Computed values

Task: estimate the r²SCAN+U result for F4FeMn [P2/m].
Answer: calculated energy band gap 2.52 eV

Q: What does r²SCANh give for matlockite (PbClF) [P4/nmm]?
A: The calculated energy band gap is 4.53 eV.
Experiment gives it an optical gap of 4.59 eV (single crystal, transmission edge).

Task: estimate the DFT (r2SCAN) result for Na7Mn2Cl8F3 [R-3m].
Answer: calculated energy band gap 3.10 eV

Q: What does hybrid DFT (HSE06) give for AsCr2O6Sb [P-3]?
A: The calculated energy band gap is 3.77 eV.

Task: estimate the r²SCAN+U result for SrMnO3 (strontium manganese trioxide) [R-3m].
Answer: calculated energy band gap 1.03 eV
Experimentally, SrMnO3 (4H hexagonal perovskite, P63/mmc) has a band gap of 2.5 eV (film, UV-Vis transmission).

Q: What does DFT (r2SCAN) give for Ba3C2Te2 [P-3m1]?
A: The calculated energy band gap is 2.04 eV.

Task: estimate the r²SCAN+U result for Mn5O8V [Cm].
Answer: calculated energy band gap 0.00 eV

Q: What does hybrid DFT (HSE06) give for Tl2HfBr6 (thallium hafnium bromide) [P4/mnc]?
A: The calculated energy band gap is 4.01 eV.

Q: What does hybrid DFT (HSE06) give for Ag5Sn2Cl9 [I4/mmm]?
A: The calculated energy band gap is 1.87 eV.

Q: What does DFT (r2SCAN) give for KBaPO4 (potassium barium orthophosphate) [Pnma]?
A: The calculated energy band gap is 5.91 eV.

Q: What does DFT (r2SCAN) give for Au2InSc2 [P4/mbm]?
A: The calculated energy band gap is 0.00 eV.

Q: What does DFT (r2SCAN) give for Sc2S3 (scandium sesquisulfide) [Immm]?
A: The calculated energy band gap is 1.43 eV.
Measurements on Sc2S3 (Fddd) find a band gap of 2.8 eV.

Q: What does hybrid DFT (HSE06) give for gamma-phosphorus(V) nitride?
A: The calculated energy band gap is 3.78 eV.
When P3N5 (amorphous) is measured, the optical gap is 5.1 eV (film, approximate value).

Task: estimate the DD-r²SCANH with spin-orbit coupling result for wurtzite-stannite copper zinc silicon selenide.
Answer: calculated energy band gap 1.72 eV
When it is measured, the band gap is 2.2 eV (wurtz-stannite, indirect, E parallel to c, extrapolated to 0 K).

Q: What does hybrid DFT (HSE06) give for AlLi3O5Si [Cm]?
A: The calculated energy band gap is 7.53 eV.

Q: What does hybrid DFT (HSE06) give for KLiMgSi [F-43m]?
A: The calculated energy band gap is 0.29 eV.

Q: What does hybrid DFT (HSE06) give for LaAgOTe [P4/nmm]?
A: The calculated energy band gap is 2.47 eV.

Q: What does GW (G0W0 from r²SCAN) give for Bi2O3 (bismuth trioxide) [P-421c] (start: r²SCAN)?
A: The calculated energy band gap is 2.69 eV.
Experimentally, it has a band gap of 2.58 eV (β, indirect).

Q: What does DFT (r2SCAN) give for GeNiTi [P63mc]?
A: The calculated energy band gap is 0.16 eV.

Task: estimate the hybrid DFT (HSE06) result for F6LaSc [Fm-3m].
Answer: calculated energy band gap 9.30 eV

Q: What does GW (G0W0 from r²SCAN) give for olivine lithium magnesium orthophosphate?
A: The calculated energy band gap is 9.41 eV.

Q: What does DFT-PBEsol give for AgAsSr [P63/mmc]?
A: The calculated energy band gap is 0.00 eV.

Q: What does hybrid DFT (HSE06) give for AgCu2K3P2 [C2/m]?
A: The calculated energy band gap is 1.94 eV.

Task: estimate the DFT-PBE result for BaPb [P4/mmm].
Answer: calculated energy band gap 0.00 eV

Task: estimate the LAK result for Ca3P4Sr3 [R32].
Answer: calculated energy band gap 1.90 eV

Q: What does r²SCAN+rVV10 give for As3Ba4NaO [I4/mcm]?
A: The calculated energy band gap is 1.18 eV.

Task: estimate the r²SCAN+U result for LiNi2O4 [P2/m].
Answer: calculated energy band gap 0.25 eV

Q: What does r²SCAN+rVV10 give for BeSiTe3 [Pcca]?
A: The calculated energy band gap is 1.18 eV.

Task: estimate the hybrid DFT (HSE06) result for O2Sc2Se [P-3m1].
Answer: calculated energy band gap 2.10 eV

Q: What does DFT (r2SCAN) give for Gd2Zn17 [R-3m]?
A: The calculated energy band gap is 0.00 eV.

Q: What does hybrid DFT (HSE06) give for Ag2BaSe4Zr [I222]?
A: The calculated energy band gap is 1.40 eV.

Task: estimate the hybrid DFT (HSE06) result for As2Na2OV2 [I4/mmm].
Answer: calculated energy band gap 0.00 eV